First-principles data

Formula & Symmetry & Functional & Result & experiment \\
\hline
In3GaAl2P6 & Pmm2 & GW (G₀W₀@r2SCAN) & computed band gap 2.2 eV & - \\
Mg2Zn2SeTe3 & Cm & MACE-MPA-0 (machine-learned potential) & G_VRH 16.96 GPa; VRH-averaged elastic modulus E 44.85 GPa; Poisson's ratio (Voigt–Reuss–Hill average) 0.322; longitudinal wave velocity of the polycrystalline aggregate 3.838 km/s; polycrystalline shear wave velocity 1.967 km/s; Debye temperature from elastic constants 210.3 K & - \\
Ni3MgC & Pm-3m & PBEsol & cell length a 3.772 Å; volumetric mass density 6.571 g/cm^3; mean nearest-neighbour distance 2.042 Å; Ni–neighbour distance averaged over the 2 closest atoms 1.886 Å & a = 3.812 Å (powder) \\
Hf2SSe3 & P-1 & rev-vdW-DF2 & computed minimum direct band gap 0.566 eV & Hf2SSe3 (alloy, P-3m1): band gap 1.35 eV (300 K, optical absorption edge) \\